DFT results

compound & space group & system & functional & remark & result & expt. \\
\hline
cubic KO3Ta & - & (111)-plane biaxial strain: +1.6% & GW (G0W0 from LDA) & - & calculated minimum direct band gap 4.107 eV & unstrained KO3Ta (Pm-3m): smallest direct gap = 4.35 eV (single crystal, spectroscopic ellipsometry) \\
CaCdISb & Pmm2, #25 & at a pressure of 1 GPa & PBE & - & softest optical mode frequency at q = 0 (negative if unstable) 24.11 cm-1 & - \\
Hg7S5Se2 & I-4m2, #119 & - & HSE06 & - & calculated energy gap 0.2 eV & - \\
V2Se5 & I4/mmm & at 3 GPa & r²SCAN & - & electronic density of states near the Fermi level (within about 0.2 eV) 0.647 states/eV per atom & - \\
1T-PtS2 & P-3m1, #164 & at the lattice parameters of PtSe2 & HSE06 & - & calculated energy gap 0.7 eV & unstrained PtS2 (P-3m1): band gap = 0.7 eV (powder, quoted from Hulliger) \\
GaTe & - & two-dimensional structure, in-plane εxx = εyy = +1% & PBE & - & calculated energy gap 1.5 eV & - \\
Ag3CuIn8 & C222 & - & LDA & doubtful & electronic density of states near the Fermi level (within about 0.4 eV) 0.329 states/eV per atom & - \\
F2Ni & P4_2/mnm, #136 & at the lattice parameters of VF2 & PBE & - & maximum site-projected spin moment 1.724 Bohr magnetons & unstrained F2Ni (tetragonal, P42/mnm): ordered moment = 2 μB (for Ni, 23 K) \\
SnSiO4 & F-43m & - & PBEsol & doubtful & directionally averaged hole effective mass (harmonic mean) 2.486 m0 & - \\
BrCaCl & P2/m, #10 & (001)-plane biaxial strain: +1.2% & PBE+D3(BJ) & - & calculated minimum direct band gap 4.704 eV & - \\
CoFeNiPd & Pmmm, #47 & - & PET-OMat-S (machine-learned potential) & without LO-TO splitting & highest Γ-point phonon frequency 255 cm-1 & - \\
Ru3Ta & Pm-3m, #221 & ε = +1.5% along [110], all other strain components zero & LDA & - & electronic density of states near the Fermi level (within about 0.2 eV) 1.086 states/eV per atom; average band velocity magnitude at EF 4.941 10⁵ m/s; energy difference ΔE with respect to the unstrained lattice 4.655 meV/atom; σ_uniaxial (tensile > 0) 7.752 GPa & - \\
Ca2CdO5Zn2 & R3m, #160 & - & LDA & - & CBM effective mass 0.25 m0 & - \\
InGa4Sb5 & R3m & -1% uniaxial strain along [0001] & PBEsol & - & volume 30 Å³/atom & - \\
Cd3PbSe4 & R3m, #160 & - & SevenNet-0 (machine-learned potential) & - & volume 32 Å³/atom & - \\
HfO9Sr3Ti2 & P4/mmm, #123 & - & MACE-MPA-0 (machine-learned potential) & - & softest optical mode frequency at q = 0 (negative if unstable) -194.3 cm-1 & - \\